First-principles data

Formula	Symmetry	Case	Theory	Remark	Result	measured
trigonal PtSeTe(11-20)	P3m1, no. 156	3.9 Å thick film	DFT-PBEsol	-	computed electronic band gap 0.35 eV	-
ScGe2SbSe5	-	two-dimensional crystal	BLYP	doubtful	electron affinity (EA) 5.19 eV	-
In2GaAs2Sb	Imm2	(010) surface, 6.4 Å film	WC	-	electron affinity (EA) 4.32 eV	-
rhombohedral In5N2P3(11-20)	R3m, no. 160	7.8 Å thick film	DFT (r2SCAN)	-	electron affinity (EA) 4.50 eV	-
monoclinic NiCu5(110)	C2/m, no. 12	9.8 Å thick film	DFT (r2SCAN)	-	WF 4.49 eV	-
AlTaCSi	R3m	Sb substituting for Si, 1 in 7	DFT-PBE	-	lattice parameter a 3.070 angstrom; unit cell dimension c 20.03 angstrom; average distance from the impurity site to the 12 nearest atoms 3.008 angstrom; atomic volume change ΔΩ/Ω0 2.272 %	-
orthorhombic Si3CSn2(010)	Imm2, no. 44	17.7 Å thick film	rSCAN	-	DOS within ~0.2 eV of EF 0.191 states/eV per atom	-
β-MnO2(100)	-	8.9 Å thick film	DFT-PBE	not the ground state	WF 6.84 eV	MnO2 (β, P42/mnm): work function 5.38 eV (pyrolytic, n-type, high vacuum after heat treatment)
orthorhombic Ba2ScTaO6	Amm2, no. 38	-	DFT (r2SCAN)	doubtful: it includes the strain energy of another functional's geometry	E_f -3.44 eV per atom	-
tetragonal Ta2Ga3(100)	P4/m, no. 83	22.1 Å thick film	DFT (r2SCAN)	doubtful: it includes the strain energy of another functional's geometry	E_surf 1.92 J/m2	-
rhombohedral GaBAsSb(11-20)	R3m, no. 160	7.7 Å thick film	DFT-PBEsol	-	mean nearest-neighbour (NN) spacing 2.188 angstrom; film thickness (nucleus to nucleus) 6.593 angstrom; minimum interatomic distance 2.009 angstrom	-
VSe2	-	arsenic-on-selenium substitution (As_Se) in a sheet, with 7.14% arsenic	DFT-PBE	doubtful	WF 5.11 eV	-
Cu2O	Pn-3m	neutral O vacancy, 24-atom cell	DFT-PBE	-	computed largest gap near EF 0.978 eV; computed E_LUMO − E_HOMO 0.978 eV	undoped Cu2O (cuprite, Pn-3m): band gap 2.17 eV
Cu	Fm-3m	neutral H interstitial, 27-atom cell, from the pure elements	PET-OMat-S (machine-learned potential)	-	defect formation enthalpy ΔHf 0.40 eV	-
HfZrO3S	Pmm2	neutral Zr interstitial, 24-atom cell	DFT-PBE	-	total magnetization of the cell 0.024 μ_B; largest on-site spin moment 0.008 μ_B	-
ZrS2	-	bismuth-on-sulfur substitution (Bi_S) in a sheet, 1-in-24 replacement	DFT-PBEsol	doubtful: the run may have ended in a false, metastable or unconverged electronic or spin state	total magnetization of the cell 0.000 μ_B; largest on-site spin moment 0.000 μ_B	-
Ta2NbN3	Amm2	-	DFT-PBE	-	DOS within ~0.4 eV of EF 0.080 states/eV per atom	-
orthorhombic RbAlHf2SO5	Pmmm, no. 47	-	SevenNet-l3i5+D3(BJ) (machine-learned potential)	-	B0 131 GPa	-
Ca2InN	P21/m	S substituting for N, 1 in 8	DFT (LDA)	doubtful: it includes the strain energy of another functional's geometry	substitution energy -1.82 eV	-
rhombohedral ScGa2AlO6	R3, no. 146	indium-on-gallium substitution (In_Ga) (site 2 of 2), 1-in-8 replacement	vdW-DF-cx	-	computed largest gap near EF 3.869 eV; computed E_LUMO − E_HOMO 3.869 eV	-
ordered In0.5Ga0.5Se	-	two-dimensional crystal	DFT-PBE	-	electron affinity (EA) 4.36 eV	-
monoclinic ordered Ge0.5Si0.5O2(001)	P2_1, no. 4	7.1 Å thick film	PBE0@PBE	-	ionization energy 9.91 eV	-
rhombohedral CoCu	R-3m, no. 166	-	DFT (LDA)	-	DOS within ~0.2 eV of EF 1.116 states/eV per atom; average Fermi velocity 3.096 10⁵ m/s; spin polarisation near the Fermi level -61.51 %; largest on-site spin moment 1.389 μ_B	-
rhombohedral NiFe	R-3m, no. 166	-	DFT-PBEsol	-	DOS within ~0.2 eV of EF 0.896 states/eV per atom; average Fermi velocity 3.517 10⁵ m/s; spin polarisation near the Fermi level -46.13 %; largest on-site spin moment 2.447 μ_B	Fe0.5Ni0.5 (alloy, Fm-3m): ordered moment 2.54 μB (single crystal, for Fe, 300 K, disordered, neutron scattering)
orthorhombic TiNiSi(010)	Pnma, no. 62	7.3 Å thick film	DFT-PBE	-	DOS within ~0.2 eV of EF 1.020 states/eV per atom	-
hexagonal Mo2CrN3	P-6m2, no. 187	-	DFT-PBEsol	-	second-order elastic constant C33 845.5 GPa; second-order elastic constant C44 141.5 GPa; Poisson's ratio from the Hill-averaged bulk and shear moduli 0.274	-
Pt2Mo-type VNi2(001)	-	11.3 Å thick film	DFT-PBE	-	DOS within ~0.2 eV of EF 1.198 states/eV per atom	-
CoPd	R-3m	-	DFT-PBEsol	-	DOS within ~0.2 eV of EF 1.098 states/eV per atom; average Fermi velocity 3.564 10⁵ m/s; spin polarisation near the Fermi level -74.06 %; largest on-site spin moment 1.982 μ_B	CoPd (phase not stated): ordered moment 2 μB (for Co, neutron diffraction)
monoclinic Ag2SbPS6	Cm, no. 8	-	PBE+D3(BJ)	-	volume 21.4 Å3/atom	-
trigonal Ge3C(11-20)	P3m1, no. 156	3.6 Å thick film	revPBE+D3(BJ)	doubtful: it includes the strain energy of another functional's geometry	E_surf 0.76 J/m2	-
Na2CdSnS4	I-42m	(001) surface, 13.1 Å film	HSE06@PBE	-	ionization energy 6.87 eV	-
hexagonal BaSrH3NO6	P-6, no. 174	-	MACE-MPA-0 (machine-learned potential)	doubtful: the cell and its end members may not have kept one structure	formation energy referenced to the P-62m phases of Sr2H3NO6 and Ba2H3NO6 3.272 meV/atom	-